Calculated properties

compound & space group & system & functional & remark & result & experiment \\
\hline
BaCdBiCl & P4/nmm & - & GGA-PBEsol & - & formation energy -1.3 eV per atom & - \\
intermetallic Ru$_{2}$Rh$_{3}$Ag$_{3}$ & Pmm2, no. 25 & - & HSE06 hybrid DFT & - & calculated band gap 0.0 eV & - \\
intermetallic HfZrZn$_{12}$In$_{2}$ & I4/mmm, no. 139 & - & HSE06 hybrid DFT & - & calculated band gap 0.0 eV & - \\
beryllium monoxide & P4$_{2}$/mnm, no. 136 & +0.5% biaxial strain parallel to (001) & PBE0@PBE & - & calculated smallest direct gap 9.752 eV & unstrained BeO (P63mc): band gap 10.5 eV \\
SiS2 & I4/mcm & - & HSE06+BSE & - & binding energy of the lowest direct exciton 0.758 eV; reflectance at 589 nm 13.85 %; refractive index at 589 nm 2.185 & - \\
intermetallic Co$_{2}$Pt$_{2}$Ni$_{3}$ & C2/m, no. 12 & - & EAM (force field) & without LO-TO splitting & highest zone-center phonon 263 cm⁻¹ & - \\
Co$_{2}$Hf$_{3}$Ge$_{4}$ (cobalt hafnium germanide) & C2/m, no. 12 & - & PET-OMat-S (machine-learned potential) & - & lowest optical phonon at the zone centre (negative if imaginary) 60.83 cm⁻¹ & - \\
Co3CuAg4 & P3m1 & - & rVV10 & - & formation energy 0.3 eV per atom & - \\
intermetallic Ti$_{2}$VAu & P4$_{2}$/mmc, no. 131 & - & DFT-LDA & - & density of states within about 0.2 eV of the Fermi level 0.820 states/eV per atom & - \\
intermetallic Nb$_{3}$Au$_{2}$ & I4/mmm, no. 139 & - & r²SCAN+SOC & - & volume 18 Å³ per atom & volume 17.34 Å³/atom (diffraction) \\
Nb3MoRu2 & P4/mmm & -2% biaxial strain in the (001) plane & MACE-MPA-0 (machine-learned potential) & - & energy relative to the unstrained cell 12.98 meV/atom; mean in-plane stress, positive in tension -5.912 GPa & - \\
InAlPSb & Pmc21 & - & MS2 & - & hole mass (harmonic mean over directions) 0.271 m_e & - \\
YKCs2Br6 & Fm-3m & ε_biax = +3.6% in the (001) plane & HSE06 hybrid DFT & - & volume 44 Å³ per atom & - \\
GaInCuAgSe$_{4}$ & I-4, no. 82 & +3% biaxial strain parallel to (100) & r2SCAN meta-GGA & - & energy relative to the unstrained cell 7.821 meV/atom; mean in-plane stress, positive in tension 1.689 GPa & - \\
rhombohedral sodium azide & - & - & rSCAN & doubtful: it includes the strain energy of another functional's geometry & formation energy -0.1 eV per atom & formation enthalpy 21.71 kJ/mol (298 K) \\
Ta$_{2}$RhTe$_{6}$ (tantalum rhodium telluride) & C2/m, no. 12 & - & r²SCAN+rVV10 & - & volume 27 Å³ per atom & - \\